K$_2$CdTe$_2$ [No. 72]
functional: DFT (PBE)
density: 3.73 g/cm³
energy above competing phases: -27 meV/atom
cohesive energy: 2.34 eV/atom

Rb$_2$Zn$_2$W$_3$O$_{12}$ [No. 146]
functional: r2SCAN meta-GGA
volume: 17 Å³ per atom

NaEr(SO$_4$)$_2$ [No. 11]
functional: r²SCAN0
remark: 4f levels left out
calculated band gap: 9.0 eV

Cs$_2$CoO$_3$ [No. 64]
functional: r²SCAN+U
density: 4.76 g/cm³
energy above competing phases: -18 meV/atom

Ta$_2$TeSe$_3$ [No. 186]
functional: vdW-DF-cx
volume: 22 Å³ per atom

BaCu$_2$ZrSe$_4$ [No. 12]
functional: r2SCAN meta-GGA
electronic permittivity by r2SCAN: 10.63

LiScTiO$_4$ [No. 8]
functional: r2SCAN meta-GGA
density: 3.58 g/cm³
energy above competing phases: 65 meV/atom
cohesive energy: 6.35 eV/atom

Y2ZnSe4 [Fd-3m]
functional: HSE06 with spin-orbit coupling
excess of the least direct gap over the band gap by HSE06 with spin-orbit coupling: 0.00 eV
narrowing of HSE06's band gap by spin-orbit coupling: 0.15 eV

Na4Co3F12 [P-1]
functional: r²SCAN+U
volume: 12 Å³ per atom

ErMo$_2$Si$_2$C [No. 123]
functional: r2SCAN meta-GGA
volume: 15 Å³ per atom

KSrAs [No. 129]
functional: DD-r²SCANH with spin-orbit coupling
calculated band gap: 2.2 eV

Cs$_2$MnF$_5$ [No. 123]
functional: r²SCAN+U
calculated least direct gap: 2.39 eV

Cs$_2$PdAuO$_4$ [No. 38]
functional: r2SCAN meta-GGA
energy of formation: -0.9 eV per atom

Sr$_2$CuMnO$_3$S [No. 129]
functional: r2SCAN meta-GGA
volume: 15 Å³ per atom
expt.: volume = 14.63 Å³/atom (diffraction)

HfAuAl [No. 216]
functional: HSE06 hybrid DFT
calculated least direct gap: 1.13 eV
density: 10.93 g/cm³

Cs$_3$AcF$_6$ [No. 146]
functional: r2SCAN meta-GGA
net moment: 0.0 μB per atom